When Cu2HgSiSe4 (I-42m, tetragonal) is calculated with PBEsol, the lowest optical phonon frequency at Γ (imaginary shown as negative) is 34.38 1/cm.
We ran non-SCC DFTB (tight binding) on silicon dioxide (Cc, monoclinic) and found that its volume per atom is 14.3 A^3/atom. When it is measured, the volume is 14.74 Å³/atom (diffraction).
We ran HSE06 on ordered In0.25Al0.75Sb (Cm, monoclinic) and found that its calculated lowest direct bandgap is 1.640 eV.
When Cs2SrRuO6 (Fm-3m, cubic) is calculated with r²SCAN (remark: doubtful), the directionally averaged hole effective mass (harmonic mean) is 3.780 m₀.
When Ti3Pt4 (I4/mmm, tetragonal) (-1.6% uniaxial deformation along [100]) is calculated with MEAM (force field) (remark: without LO-TO splitting), the highest-frequency Γ mode without LO–TO splitting is 316 1/cm.
We ran r²SCAN on LaPtSb (I41md, tetragonal) and found that its formation enthalpy is -1.30 eV atom⁻¹.
When gold is calculated with LDA, the volume per atom is 16.6 A^3/atom. When it is measured, the volume is 16.96 Å³/atom (diffraction).
We ran PBEsol on TaMnRu2 (P4/mmm, tetragonal) and found that its volume per atom is 14.3 A^3/atom.
When hafnium(IV) nitride (R-3m, rhombohedral) is calculated with mBEEF, the energy per atom referenced to the I-43d structure is -33.39 meV/atom.
We ran r²SCAN+SOC on W3Mo2C5 (P-6m2) and found that its formation enthalpy is -0.21 eV atom⁻¹.
When ordered Hg0.25Zn0.25Cd0.5S0.25Se0.75 (Cm, monoclinic) is calculated with TASK, the calculated electronic band gap is 1.54 eV.
When RbAu3Si (R3m, rhombohedral) ((11-20) biaxial strain, ε = +1.5%) is calculated with HISS, the calculated lowest direct bandgap is 0.266 eV, the E_strained − E_unstrained is 3.049 meV/atom and the average in-plane normal stress (+ tensile, − compressive) is 1.384 GPa.
We ran GLLB-SC on HfZrO4 (P-4m2) and found that its calculated electronic band gap is 7.44 eV.
We ran PBEsol on ZnAlBS4 (I-4, tetragonal) and found that its lowest optical phonon frequency at Γ (imaginary shown as negative) is 119.6 1/cm, its ⟨ε_∞⟩ is 5.773, its static refractive index n(0) averaged over directions is 2.403 and its birefringence Δn (n_e − n_o) is 0.007.
When NaNbSe3 (R-3, rhombohedral) is calculated with PBEsol (remark: without LO-TO splitting), the highest-frequency Γ mode without LO–TO splitting is 268 1/cm.
We ran PET-OMat-S (machine-learned potential) on Ni2CuAg5 (P2/m, monoclinic) and found that its formation enthalpy is 0.18 eV atom⁻¹.
When Zr3CuAu2Ga3Sn3 (P-1, triclinic) is calculated with r²SCAN, the electronic density of states near the Fermi level (within about 0.4 eV) is 0.378 states/eV per atom, the modulus of rigidity (Hill average) is 39.88 GPa, the Hill Young's modulus E_H is 107.0 GPa, the frequency of the highest optical mode at Γ in the computed cell is 223.3 1/cm, the ΔH_mix relative to ZrAuGaSn (Pmmm) and ZrCuGaSn (Pmmm) is 4.096 meV/atom and the Poisson's ratio (Voigt–Reuss–Hill average) is 0.342.
We ran optB86b-vdW on ScGeSbSe4 (R3m, rhombohedral) (remark: doubtful: it includes the strain energy of another functional's geometry) and found that its formation enthalpy is -0.76 eV atom⁻¹.
When Ti6Cd2Cu (Fmmm, orthorhombic) is calculated with r²SCAN+SOC (remark: doubtful: the cell and its end members may not have kept one structure), the ΔH_mix relative to Ti2Cd (I4/mmm) and Ti2Cu (I4/mmm) is 46.78 meV/atom.
We ran MACE-MPA-0 (machine-learned potential) on BaRh2Ge2 (I4/mmm, tetragonal) and found that its formation enthalpy is -0.76 eV atom⁻¹.
We ran WC on BaTeF6 (Fm-3m, cubic) and found that its directionally averaged hole effective mass (harmonic mean) is 0.911 m₀.
When ordered Hg0.25Zn0.75S0.75Te0.25 (P3m1, trigonal) is calculated with Stillinger-Weber (force field), the volume per atom is 23.4 A^3/atom.
When AlBP2 (P3m1) (+1.5% uniaxial strain along [1-100]) is calculated with PBEsol (remark: without LO-TO splitting), the highest-frequency Γ mode without LO–TO splitting is 693 1/cm.
We ran AM05 on Rb2AuI (Cmcm, orthorhombic) and found that its calculated lowest direct bandgap is 0.761 eV.
When CaSrNF (R3m, rhombohedral) is calculated with EV93, the electron effective mass is 0.41 m₀.
We ran MACE-MPA-0 (machine-learned potential) on RuGe (P6/mmm, hexagonal) (remark: without LO-TO splitting) and found that its highest-frequency Γ mode without LO–TO splitting is 267 1/cm.
We ran r²SCAN on NiCu (Pmmn, orthorhombic) and found that its electronic density of states near the Fermi level (within about 0.4 eV) is 0.895 states/eV per atom, its spin polarization ratio near the Fermi energy is -61.53 % and its maximum atom-resolved spin moment is 0.572 μB.
When Bi2AsN (P4/mmm, tetragonal) (at the lattice parameters of Y2AsN) is calculated with r²SCAN, the lowest optical phonon frequency at Γ (imaginary shown as negative) is -252.7 1/cm.
We ran EV93 on Ga4BP5 (I-4m2) and found that its directionally averaged hole effective mass (harmonic mean) is 0.262 m₀.
We ran WC on Bi2PS (R-3m) and found that its electronic density of states near the Fermi level (within about 0.2 eV) is 0.423 states/eV per atom and its mean Fermi velocity ⟨v_F⟩ is 9.015 10⁵ m/s.
When zinc(II) oxide (P63mc, hexagonal) is calculated with HSE06, the lowest optical phonon frequency at Γ (imaginary shown as negative) is 32.28 1/cm.
When Ba2In6BiSb (Amm2, orthorhombic) is calculated with HSE06, the volume per atom is 32.7 A^3/atom.